In the lab, GeS2 (phase not stated) shows a formation enthalpy of -125.4 kJ/mol (298 K). r²SCAN+rVV10 predicts that orthorhombic GeS2 in Ibam has a formation enthalpy of -0.36 eV atom⁻¹. r²SCAN+rVV10 predicts that monoclinic Tl5AsSe in P2_1/m has a formation enthalpy of -0.17 eV atom⁻¹. r²SCAN+U gives Cu6FeO8 in Fm-3m a formation enthalpy of -0.85 eV atom⁻¹. r²SCAN+rVV10 gives trigonal Ac6MnGe2S14 in P3 a formation enthalpy of -1.95 eV atom⁻¹. r2SCAN meta-GGA gives rhombohedral YPd3Pt2 intermetallic in R-3m a formation enthalpy of -0.62 eV atom⁻¹. r2SCAN meta-GGA predicts that orthorhombic ZrFe5Al7 intermetallic in Imm2 has a formation enthalpy of -0.36 eV atom⁻¹. r2SCAN meta-GGA predicts that monoclinic VCr3Al intermetallic in Cm has a formation enthalpy of -0.09 eV atom⁻¹. r2SCAN meta-GGA predicts that MnFe3Si4 in R3 has a formation enthalpy of -0.28 eV atom⁻¹. r²SCAN+U+rVV10 gives trigonal Cs3SrCr2Br9 (cesium strontium chromium bromide) in P-3m1 a formation enthalpy of -1.70 eV atom⁻¹. r2SCAN meta-GGA gives cubic NiPd5Se8 (nickel palladium selenide) in F-43m a formation enthalpy of -0.32 eV atom⁻¹. Experiment gives Mg6Pt (F-43m) a formation enthalpy of -206.5 kJ/mol (powder, 298 K, solution calorimetry). r2SCAN meta-GGA gives Mg6Pt in Cmcm a formation enthalpy of -0.35 eV atom⁻¹. r²SCAN+rVV10 predicts that K2GaCl4F in P4/mmm has a formation enthalpy of -2.14 eV atom⁻¹. r²SCAN+U gives monoclinic CaSnVO5 (calcium tin vanadium oxide) in C2/c a formation enthalpy of -2.53 eV atom⁻¹. r2SCAN meta-GGA gives tetragonal Nb3Ru4Zn intermetallic in I4/mmm a formation enthalpy of -0.36 eV atom⁻¹. r2SCAN meta-GGA predicts that hexagonal Ti2NiAs2 (titanium nickel arsenide) in P6_3/mmc has a formation enthalpy of -0.85 eV atom⁻¹. r2SCAN meta-GGA gives rhombohedral W7Cr6 intermetallic in R-3m a formation enthalpy of 0.25 eV atom⁻¹. r2SCAN meta-GGA predicts that ZrPt6Cd in P4/mmm has a formation enthalpy of -0.73 eV atom⁻¹. r²SCAN+U predicts that tetragonal BiMnOsO6 (bismuth manganese osmium oxide) in P4_2nm has a formation enthalpy of -1.41 eV atom⁻¹. r2SCAN meta-GGA predicts that monoclinic Sc4Sb2AsS in P2/m has a formation enthalpy of -1.46 eV atom⁻¹. r²SCAN+U+rVV10 predicts that trigonal Ti3SBr4Cl3 in P3 has a formation enthalpy of -1.59 eV atom⁻¹. r2SCAN meta-GGA predicts that triclinic Cr2Mn21C6 (chromium manganese carbide) in P1 has a formation enthalpy of 0.02 eV atom⁻¹. r2SCAN meta-GGA predicts that tetragonal Ba2OF2 in P4_2/mcm has a formation enthalpy of -3.51 eV atom⁻¹. r2SCAN meta-GGA gives tetragonal Hf2FeRu intermetallic in P4/mmm a formation enthalpy of -0.48 eV atom⁻¹. r²SCAN+rVV10 predicts that triclinic C14H15N5S2 in P-1 has a formation enthalpy of 0.02 eV atom⁻¹. r²SCAN+U gives rhombohedral Mn2InGaO6 (manganese indium gallium oxide) in R3 a formation enthalpy of -1.99 eV atom⁻¹. r2SCAN meta-GGA gives HfZr5C5 in C2/m a formation enthalpy of -0.94 eV atom⁻¹. r²SCAN+rVV10 gives monoclinic K3Bi2ScSe6 (potassium bismuth scandium selenide) in C2/m a formation enthalpy of -1.25 eV atom⁻¹. r²SCAN+rVV10 predicts that orthorhombic K2P2S6 in Immm has a formation enthalpy of -0.80 eV atom⁻¹. r2SCAN meta-GGA gives tetragonal Zr3Co2Al5 intermetallic in P4/mbm a formation enthalpy of -0.56 eV atom⁻¹. r2SCAN meta-GGA predicts that Y4CuAl in C2/c has a formation enthalpy of -0.15 eV atom⁻¹. r2SCAN meta-GGA predicts that orthorhombic SrPd2Ga4 intermetallic in Pnma has a formation enthalpy of -0.63 eV atom⁻¹. r2SCAN meta-GGA gives tetragonal CaScMgPt2 intermetallic in I-4m2 a formation enthalpy of -0.98 eV atom⁻¹.